First-principles data

compound; space group; case; lab value; theory; remark; result
Li3Sb; Immm; -; Li3Sb (Fm-3m): volume = 17.64 Å³/atom (diffraction); SevenNet-l3i5+D3(BJ) (machine-learned potential); -; average volume per atom 16.2 Å3/atom
Ru2Al3; I4/mmm; (001) surface, 7.1 Å film; -; optB86b-vdW; doubtful; density of states N(E) averaged over approximately E_F ± 0.2 eV 0.222 states/eV per atom
BaSrF4; R-3m, no. 166; (11-20) slab, 4.3 Å thick; -; HSE06@PBE; -; E_vac − E_CBM 0.96 eV
Al2SeS; Pmn21, no. 31; (1 0 0) slab, 9.4 Å thick; -; DFT (r2SCAN); doubtful: it includes the strain energy of another functional's geometry; surface energy per unit area 0.68 J m⁻²
SiSn; Pmma, no. 51; (1 0 0) slab, H-capped slab of thickness 4.1 Å; -; hybrid DFT (HSE06); -; calculated E_g (direct) 2.650 eV
PdAs2; C2/c; -; -; DFT (r2SCAN); doubtful: it includes the strain energy of another functional's geometry; ΔE_f -0.32 eV/atom
ZrTiTe4; P2/m, no. 10; sheet, 2L; -; DFT (r2SCAN); -; calculated E_gap 0.00 eV
GeSi5N8; I-4, no. 82; boron replacing silicon (site 1 of 2), sublattice concentration 1/10; -; DFT-PBEsol; -; "M_tot per cell 0.999 Bohr magnetons; maximum local spin moment 0.084 Bohr magnetons"
SnCdSSe; R3m, no. 160; -; -; DFT (r2SCAN); -; calculated E_g (direct) 0.815 eV
LiGdSe2; R-3m, no. 166; -; -; DFT-PBEsol; -; "calculated widest gap in the density of states around E_F 1.018 eV; calculated ε(lowest unoccupied) − ε(highest occupied) 1.018 eV"
HfTa3C4; Pm-3m; B substituting for C (next to 2 Hf and 4 Ta), 1 in 16; -; DFT-PBE; doubtful; density of states N(E) averaged over approximately E_F ± 0.4 eV 0.302 states/eV per atom
TiCrN2; P4/mmm, no. 123; (1 1 0) slab, 8.4 Å thick; -; DFT (LDA); doubtful: it includes the strain energy of another functional's geometry; surface energy per unit area 1.70 J m⁻²